Calculated properties

[DFT (r2SCAN)] RbFeCl₃ [Pm-3m], -0.75% strain applied along the [001] axis (remark: doubtful: the cell isn't fully relaxed): atomic volume = 24.1 Å³ per atom
[DFT (r2SCAN)] CsCl-type LaAs: mean density of states in a window of roughly ±0.2 eV centred on EF = 0.292 states/eV per atom, average Fermi velocity = 4.122 10⁵ m/s
[sX-LDA] ordered In₀.₅Al₀.₅Sb₀.₅As₀.₅ [Pmm2]: calculated bandgap = 0.59 eV
[vdW-DF-cx] Sr₆ZnAl [Cmmm]: mean density of states in a window of roughly ±0.4 eV centred on EF = 0.909 states/eV per atom
[DFT (r2SCAN)] AuYO₂ [C2/m], constrained to the AuBiO₂ lattice: electron effective mass = 0.46 mₑ
[DFT (r2SCAN)] HfZrGa2 [I41md]: D_calc = 9.052 g cm⁻³, average nearest-neighbor distance = 2.658 Å
[PBEsol+DMFT] LaCuF₆ [R-3m]: largest long-lived d-shell local moment in the paramagnetic state = 1.780 μ_B, maximum short-time (τ = 0) d-shell moment = 1.831 μ_B
[EAM (force field)] Pt2PdFe9 [P4/mmm], -1% uniaxial strain along [001]: atomic volume = 12.2 Å³ per atom
[DFT (LDA)] GaBN₂ [P-4m2], +2% strain applied along the [110] axis: calculated smallest direct gap = 3.443 eV
[HSE06+D3] C₁₀H₆Se₂ [P-1], at a pressure of 0.5 GPa: cell parameter a = 5.660 Å, b lattice parameter = 7.762 Å, c-axis lattice parameter = 9.930 Å, D_calc = 2.244 g cm⁻³, average nearest-neighbor distance = 1.237 Å, min. Se–1NN distance = 1.868 Å
[DFT (r2SCAN)] NbWB₂ [Amm2]: D_calc = 11.43 g cm⁻³, average nearest-neighbor distance = 2.115 Å, cell parameter a = 3.124 Å, b lattice parameter = 3.230 Å, c-axis lattice parameter = 8.589 Å, W-site bond length averaged over the 7 nearest neighbours = 2.389 Å
[DFT (PBEsol)] InYAl₂N₄ [P3m1], ε_biax = -1.5% in the (0001) plane (remark: without LO-TO splitting): highest phonon wavenumber at q = 0 (without LO–TO splitting) = 784 cm^-1
[PET-OMAD-S (machine-learned potential)] Cu₂InSeS₂ [Cc]: heat of formation = -0.38 eV atom⁻¹
[DFT (r2SCAN)] MgCdCu₃Sn [P6₃mc], constrained to the MgCdCu₃Ga lattice: mean density of states in a window of roughly ±0.4 eV centred on EF = 0.228 states/eV per atom
[SevenNet-l3i5 (machine-learned potential)] TaNb₂ [Cmmm]: B0 = 182 GPa
[PET-OMAD-S (machine-learned potential)] Ta₂B [I4/mcm], ε_biax = +3% in the (001) plane: E(ε) − E(0) = 30.76 meV/atom, average in-plane stress (tensile positive) = 12.19 GPa
[PBEsol+SOC] Cr2Al9 [P21/c]: calculated bandgap = 0.00 eV
[mBEEF] MnZrF₆ [R-3]: heat of formation = -3.61 eV atom⁻¹
[DFT (r2SCAN)] BaNi₂Ge [P6₃/mmc]: heat of formation = -0.37 eV atom⁻¹
[PET-OMAD-S (machine-learned potential)] CdGeP₂ [Cm]: energy relative to the I-42d ordering = 137.2 meV/atom
[DFT (LDA)] URhSn [P-62m]: magnetization M = 0.69 Bohr magnetons per atom
[DFT (PBEsol)] Cs₂SiF₆ [Fm-3m]: atomic volume = 19.3 Å³ per atom; vs experimental value: volume = 19.52 Å³/atom (diffraction)
[DFT (r2SCAN)] Zr₃Nb₄N₇ [R-3m], at a pressure of 6 GPa: cell parameter a = 3.162 Å, c-axis lattice parameter = 53.67 Å, D_calc = 7.970 g cm⁻³, average nearest-neighbor distance = 2.220 Å, Zr-site bond length averaged over the 6 nearest neighbours = 2.260 Å
[DFT (r2SCAN)] ZnSiSbAs [I2₁2₁2₁]: atomic volume = 24.3 Å³ per atom